## Heusler FeCo2Ge [Fm-3m], under 2.5 GPa pressure
DFT-LDA results
remark: doubtful
density of states within about 0.2 eV of the Fermi energy: 0.940 states/eV per atom
spin polarization near EF: -55.88 %

## Sc2GaAlN4 [Pmm2]
DFT (PBE) results
directionally averaged hole effective mass (harmonic mean): 0.476 m0

## LaBiRu2O6 [R32]
DFT (PBEsol) results
density of states within about 0.2 eV of the Fermi energy: 0.555 states/eV per atom
spin polarization near EF: -59.56 %
largest single-site spin moment (m_max): 0.733 μB

## GaAl2Sb2As [P3m1], under biaxial strain of +3% in the (10-10) plane, other dimensions fixed
PET-OMAD-S (machine-learned potential) results
strain energy per atom: 18.26 meV/atom
average in-plane stress (σxx + σyy)/2 (tensile > 0): 3.448 GPa

## NiO [R-3m], +3% equibiaxial strain in (0001)
DFT (PBEsol) results
out-of-plane strain normal to (0001): -3.803 %

## MoReP2Cl2 [P-6m2], under 3 GPa pressure
PBE+D3(BJ) results
density of states within about 0.2 eV of the Fermi energy: 0.798 states/eV per atom

## PbZrO3 [Amm2], +0.8% equibiaxial strain in (010)
DFT (PBEsol) results
atomic volume: 14.6 Å³/atom
expt.: unstrained PbZrO3 (Amm2): volume = 14.36 Å³/atom (diffraction)

## In3GaSb4 [R3m]
DFT (PBEsol) results
atomic volume: 33.1 Å³/atom

## TaCo2 [Fd-3m]
WC results
magnetization M: 0.10 μB per atom

## Sr2SnTiO6 [Fm-3m], under 15 GPa pressure
GLLB-SC results
remark: doubtful
electron band mass: 2.89 m0

## YOI [P4/nmm], on the lattice of BiOI
optB88-vdW results
calculated bandgap energy: 3.31 eV

## MnPdCoPt5 [Pmm2]
PET-OMat-S (machine-learned potential) results
remark: without LO-TO splitting
highest-frequency Γ mode without LO–TO splitting: 206 cm-1

## Ti3MoN2 [Imm2], +0.75% strain applied along the [010] axis
DFT (PBEsol) results
atomic volume: 12.2 Å³/atom

## BaPbZr2O6 [P4/mmm]
r2SCAN meta-GGA results
electron band mass: 0.88 m0

## Zr3Mn3Sn2 [P-6m2]
revTPSS results
magnetization M: 1.25 μB per atom

## CoCu3 [Pmm2]
PET-OMat-S (machine-learned potential) results
bulk modulus K: 155 GPa

## Ga4N2PAs [P3m1]
DFT-LDA results
density of states within about 0.2 eV of the Fermi energy: 0.068 states/eV per atom

## InBAsSb [R3m]
PET-OMAD-S (machine-learned potential) results
wavenumber of the lowest-lying optical phonon at the Brillouin zone centre (negative if imaginary): 54.39 cm-1

## In4Se3S [P3m1], +1% strain applied along the [1-100] axis
DFT-LDA results
remark: doubtful: the gap is so narrow that the bands may be crossed or inverted
calculated smallest direct gap: 0.134 eV

## Ge2Au2Te5 [P-3m1]
rev-vdW-DF2 results
atomic volume: 25.7 Å³/atom

## Ge3Si3N8 [Cc]
MACE-MPA-0 (machine-learned potential) results
heat of formation: -0.63 eV per atom

## Ge2SiN4 [Cc], -1.5% equibiaxial strain in (001)
r2SCAN meta-GGA results
electron band mass: 0.31 m0

## InGaP2 [Cm]
DFT-LDA results
atomic volume: 22.2 Å³/atom

## CuInSnO4 [Pmc2_1], under 5 GPa pressure
DFT (PBEsol) results
atomic volume: 11.5 Å³/atom